Calculated properties

CoNiCl$_6$ [R3m] | rev-vdW-DF2 | spin polarisation near the Fermi level 45.68 % | largest spin moment on one atom 0.750 μB | energy relative to the P-31m order 0.935 meV/atom
PdAuAg$_2$Sn$_6$ [P2], -0.8% uniaxial strain along [100] | DFT (LDA) | density of states within about 0.2 eV of the Fermi level 0.397 states/eV per atom
Ti$_8$C$_2$N$_3$ [C2/m], +1.5% biaxial strain in the (001) plane | GFN1-xTB (tight binding) | volume 11.7 Å³/atom
Li$_5$BiO$_5$ [C2/m] | AM05 | hole mass (harmonic mean over directions) 1.282 m_e
NpMn$_2$Ge$_2$ [I4/mmm] | DFT (LDA) (remark: not the ground state) | volume 15.4 Å³/atom
AgCu$_4$NiSn$_2$ [Pm], +1% biaxial strain in the (010) plane | DFT-PBEsol | density of states within about 0.2 eV of the Fermi level 0.391 states/eV per atom | energy relative to the unstrained cell 1.339 meV/atom | mean in-plane stress, positive in tension 1.575 GPa
CoNiZrSi$_2$ [F222] | DFT-r2SCAN | density of states within about 0.4 eV of the Fermi level 0.623 states/eV per atom
C$_6$H$_{14}$F$_2$N$_2$O$_{10}$Sn$_2$ [P$\bar{1}$], at 2 GPa | r2SCAN+rVV10 | volume 8.7 Å³/atom [expt.: C6H14F2N2O10Sn2 (P-1) at ambient pressure: volume 9.83 Å³/atom (diffraction)]
triclinic Mg$_2$V$_2$O$_7$, -3% biaxial strain in the (001) plane | DFT-HSE06 | theoretical smallest direct gap 4.802 eV | energy relative to the unstrained cell 10.77 meV/atom | mean in-plane stress, positive in tension -5.082 GPa
Fe$_2$Ni$_3$Cu [P4/mmm], +0.75% biaxial strain in the (110) plane | DFT-PBEsol | volume 10.8 Å³/atom
Ta$_5$Nb [P$\bar{3}$m1], +1.5% uniaxial strain along [0001] | SevenNet-l3i5 (machine-learned potential) | volume 18.3 Å³/atom
C$_{20}$H$_{17}$ClN$_2$O$_4$ [P1], at 4 GPa | MACE-MPA-0+D3(BJ) (machine-learned potential) | volume 8.6 Å³/atom [expt.: C20H17ClN2O4 (P1) at ambient pressure: volume 10.29 Å³/atom (296 K, diffraction)]
BaSr$_3$Pd [I4mm] | PET-MAD-S 1.6 (machine-learned potential) | lowest optical phonon at the zone centre (negative if imaginary) 47.11 cm⁻¹
V4TiC5 [R-3m], +1% biaxial strain in the (0001) plane | DFT-HSE06 | density of states within about 0.2 eV of the Fermi level 0.227 states/eV per atom | energy relative to the unstrained cell 4.091 meV/atom | mean in-plane stress, positive in tension 7.157 GPa
ZnTiGeO$_5$ [C2/c] | rigid-ion Morse (force field) | bulk modulus 146 GPa
NaLi$_2$Rh$_3$S$_6$ [R$\bar{3}$], +1.6% uniaxial strain along [0001] | DFT-PBEsol | volume 16.4 Å³/atom
ordered CaHf$_{0.5}$Ti$_{0.5}$O$_3$ [I4/m], at 1.5 GPa | DFT-PBEsol (remark: doubtful) | hole mass (harmonic mean over directions) 0.706 m_e
ordered ScTa$_{0.5}$Nb$_{0.5}$O$_4$ [P2] | optB88-vdW | theoretical band gap 3.66 eV
Ta$_2$MoS$_2$Se$_4$ [P3m1] | r2SCAN+rVV10 | theoretical band gap 0.00 eV
Hg4Zn4SeSTe6 [P1], +1.2% biaxial strain in the (001) plane | DFT-HSE06 | theoretical smallest direct gap 0.591 eV
Nb$_4$TiSe$_8$Te$_2$ [P3m1] | v2-sregTM | density of states within about 0.4 eV of the Fermi level 0.543 states/eV per atom
LaF3 [P63/mmc], +2% uniaxial strain along [0001], other dimensions held | B3PW91 | onset of strong absorption (10 per μm) 9.795 eV | reflectance at 589 nm 5.471 % | refractive index at 589 nm 1.611 | extinction coefficient at 589 nm 0.000 | refractive index at 193 nm 1.712 | extinction coefficient at 193 nm 0.000 [expt.: unstrained LaF3 (P-3c1): refractive index 1.639 (single crystal, at 325 nm, 300 K)]
ordered PbSe$_{0.8}$Te$_{0.2}$ [P6$_3$/mmc] | DFT-HSE06 (remark: doubtful: it includes the strain energy of another functional's geometry) | energy relative to the P3m1 order -0.786 meV/atom
Mo5CoPd3Pt [Pmm2] | EAM (force field) | lowest optical phonon at the zone centre (negative if imaginary) -39.86 cm⁻¹
NiIrCu$_6$ [P4/mmm], +1% biaxial strain in the (001) plane | DFT-r2SCAN | theoretical band gap 0.00 eV
SnCd$_4$SeTe$_4$ [I4/mmm] | DFT-PBEsol | theoretical band gap 0.00 eV
LiAgCu4Ga2S8 [Amm2] | optPBE-vdW | volume 19.7 Å³/atom
WSe2 [P-6m2] | r2SCAN+D3(BJ) | volume 21.1 Å³/atom [expt.: WSe2 (P63/mmc): volume 20.26 Å³/atom (diffraction)]
GeH3Cl [Cmc21] | r2SCAN+D3(BJ) (remark: doubtful) | hole mass (harmonic mean over directions) 1.425 m_e
LaGa$_2$ [P6/mmm], +1% uniaxial strain along [1-100] | HISS | theoretical band gap 0.00 eV [expt.: unstrained LaGa2 (P6/mmm): band gap 0 eV (a metal, no gap)]
BaGa4O7 [Pmn21], -0.5% biaxial strain in the (001) plane | DFT-PBEsol | hole mass (harmonic mean over directions) 2.504 m_e | energy relative to the unstrained cell 0.301 meV/atom | mean in-plane stress, positive in tension -0.399 GPa
Cd$_3$PCl$_3$ [Pm] | r2SCAN+D4 | hole mass (harmonic mean over directions) 0.384 m_e